{"formula": "Sr₃Al₂Sn₂", "sg": "Immm", "xc": "PET-OMat-S (machine-learned potential)", "volume [Å³ per atom]": 32.1, "experimental value": "volume = 31.21 Å³/atom (diffraction)"}
{"formula": "Cs2CaCl2I2", "sg": "I4/mmm", "xc": "DFT (PBEsol)", "volume [Å³ per atom]": 39.4}
{"formula": "Bi6Cu2SiGeSe14", "sg": "P3", "xc": "DFT (PBEsol)", "volume [Å³ per atom]": 24.7}
{"formula": "Fe₂As₂SbP", "sg": "C2/m", "xc": "PET-OMat-S (machine-learned potential)", "volume [Å³ per atom]": 15.8}
{"formula": "Ba₃IrO₆", "sg": "C2/m", "xc": "DFT (PBEsol)", "volume [Å³ per atom]": 16.5}
{"formula": "SrSnH6", "sg": "R-3", "xc": "r2SCAN-L", "volume [Å³ per atom]": 11.3}
{"formula": "Ti₆N₂O", "sg": "P3̄1m", "xc": "DFT (PBEsol)", "volume [Å³ per atom]": 12.0}
{"formula": "Ga₅Al₂N₅P₂", "sg": "Cm", "xc": "r2SCAN meta-GGA", "volume [Å³ per atom]": 13.3}
{"formula": "Ti3CuAg2Al9", "sg": "R3", "xc": "DFT (PBEsol)", "volume [Å³ per atom]": 17.3}
{"formula": "Y4Ni8AlGaGe6", "sg": "I-42m", "xc": "PET-OMat-S (machine-learned potential)", "volume [Å³ per atom]": 16.0}
{"formula": "MnRh₆In₅", "sg": "Cmmm", "xc": "r2SCAN meta-GGA", "volume [Å³ per atom]": 16.1}
{"formula": "Be4Sn4P4BiSb3", "sg": "P1", "xc": "DFT (PBEsol)", "volume [Å³ per atom]": 23.4}
{"formula": "IrSn2", "sg": "Fm-3m", "xc": "r2SCAN meta-GGA", "volume [Å³ per atom]": 21.5, "experimental value": "volume = 21.22 Å³/atom (diffraction)"}
{"formula": "Ta8Ni3Pt", "sg": "P422", "xc": "DFT (PBEsol)", "volume [Å³ per atom]": 15.7}
{"formula": "Si5CGe4", "sg": "I-4", "xc": "GFN1-xTB (tight binding)", "volume [Å³ per atom]": 19.9}
{"formula": "MgCd₂STe₂", "sg": "P3m1", "xc": "HSE06 hybrid DFT", "volume [Å³ per atom]": 31.3}